| Compound | Space group | System | measured | Functional | Remark | Result |
|---|---|---|---|---|---|---|
| gamma-P3N5 | Imm2 | -1.2% uniaxial strain along [001] | - | r2SCAN meta-GGA | - | calculated E_g^dir 3.823 eV |
| NbSi2C3 | Imm2 | - | - | DFT-LDA | - | average DOS within approximately ±0.2 eV of the Fermi level 0.411 states/eV per atom |
| FeKTe2O6 | P6_3mc | - | - | r2SCAN meta-GGA | - | largest local spin magnetic moment μ_spin 4.160 μB |
| MoW | Cmmm | uniaxial strain ∥ [001]: +1.5%, transverse dimensions constant | - | DFT (PBE) | - | lowest optical phonon frequency at Γ (imaginary shown as negative) 128.7 cm^-1 |
| CoPtCu6 | P-6m2 | - | - | PET-OMat-S (machine-learned potential) | - | volume 12.3 Å³/atom |
| GeO2 | P4_12_12 | under 6 GPa pressure | GeO2 (rutile, P42/mnm) at ambient pressure: band gap 4.68 eV (10 K, optical absorption) | DFT (PBEsol) | - | calculated band-gap energy 2.70 eV |
| SnCoH3 | Cmcm | - | - | PBE+D3(BJ) | - | maximum distance from H to its first-shell neighbors 1.624 Å |
| PtCu | P4/mmm | - | - | DFT-LDA | doubtful | average DOS within approximately ±0.2 eV of the Fermi level 0.855 states/eV per atom |
| Sn3Ti2O10 | Cmmm | - | - | rigid-ion Morse (force field) | - | incompressibility 219 GPa |
| C2GeSi5 | Cm | - | - | DFT (PBEsol) | - | mean C-site bond distance (CN = 4) 1.905 Å |
| Fe2Si3 | P-4c2 | - | - | r2SCAN+rVV10 | - | electron effective mass 2.01 m_e |
| BAlP2 | P-4m2 | - | - | DFT (PBEsol) | - | elastic constant C33 238.0 GPa; elastic constant C44 87.59 GPa |
| ZrNbS2Te2 | - | nanosheet, +1.2% in-plane biaxial strain | - | r2SCAN meta-GGA | - | mean distance to the closest neighbouring atom 2.622 Å; vertical distance between the top and bottom atoms 3.788 Å; minimum first-shell distance around Zr 2.567 Å; maximum distance from Zr to its first-shell neighbors 2.567 Å |
| GeC | R-3m | - | - | DFT (PBE) | - | crystallographic density D_x 5.572 g cm⁻³; mean distance to the closest neighbouring atom 1.792 Å; unit cell dimension a 3.252 Å; c 16.52 Å; mean Ge-site bond distance (CN = 3) 2.014 Å |
| Zn3Mn | P-6m2 | - | Zn3Mn (α): ordered moment 2.5 μB (for Mn, neutron diffraction) | DFT (PBE) | not the ground state | average DOS within approximately ±0.2 eV of the Fermi level 0.592 states/eV per atom; Fermi-surface average of v_F 4.164 10⁵ m/s; spin polarization near the Fermi level -12.85 %; largest local spin magnetic moment μ_spin 2.500 μB; relative energy vs. the P63/mmc polymorph 76.29 meV per atom |
| Mg2GeSiO6 | R3 | R3 atomic arrangement with 100% mixed pairs | - | DFT (PBE) | - | volume 9.3 Å³/atom |
| BiAg2PS4 | C2/m | - | - | PBEsol+D3 | doubtful: it includes the strain energy of another functional's geometry | heat of formation -0.24 eV/atom |
| In4TeSe2S | P3m1 | P3m1 order with 25% unlike pairs | - | PBE+D4 | - | calculated band-gap energy 0.27 eV |
| SnSiO4 | Cmmm | +1.6% uniaxial strain along [100] | - | CHGNet 0.3.0 (machine-learned potential) | - | volume 10.2 Å³/atom |
| Ti3ZrO8 | C222 | uniaxial strain ∥ [001]: +3% | - | GFN1-xTB (tight binding) | doubtful | m_h* (harmonic average over directions) 2.401 m_e |
| Cd2SeTe | P3m1 | -1.5% isotropic strain within the (0001) plane | - | DFT (PBEsol) | - | volume 30.3 Å³/atom |
| Ge2Si5C5 | P3m1 | under 0.5 GPa pressure | - | rev-vdW-DF2 | - | average DOS within approximately ±0.4 eV of the Fermi level 0.212 states/eV per atom |
| BiSbO4 | I4_1/a | - | BiSbO4 (C2/c): volume 12.86 Å³/atom (293 K, diffraction) | DFT (PBE) | - | volume 14.1 Å³/atom |
| Sn2SeO3 | R-3m | - | - | r2SCAN meta-GGA | - | calculated band-gap energy 2.10 eV |
| ZrHf3O8 | P-42m | - | - | DFT-LDA | - | calculated E_g^dir 4.353 eV |
| Ni3Fe | Pmmn | +4.5% shear strain between [100] and [001] | - | DFT (PBEsol) | - | mean distance to the closest neighbouring atom 2.412 Å; minimum first-shell distance around Fe 2.410 Å; maximum distance from Fe to its first-shell neighbors 2.528 Å |
| SnTiSe4 | Cmmm | - | - | PET-OMat-S (machine-learned potential) | - | volume 25.8 Å³/atom |
| NiCo4V3Si4 | Pm | -1.6% isotropic strain within the (001) plane | - | DFT (PBE) | - | magnetization M 0.12 Bohr magnetons per atom |
| SnSi7 | R3m | - | - | MACE-MPA-0 (machine-learned potential) | - | volume 22.2 Å³/atom |
| In2AuPd2Ag | P3m1 | +0.8% isotropic strain within the (11-20) plane | - | DFT (PBE) | - | average DOS within approximately ±0.2 eV of the Fermi level 0.375 states/eV per atom |
| Ti3Pt3GeSi2 | P-6 | +2.25% shear strain between [1-100] and [0001] | - | MACE-MPA-0+D3(BJ) (machine-learned potential) | - | E_strain 2.602 meV per atom; shear stress τ 2.527 GPa |
| SnSSe | - | nanosheet | - | DFT-LDA | doubtful: the gap is so narrow that the bands may be crossed or inverted | calculated band-gap energy 0.04 eV |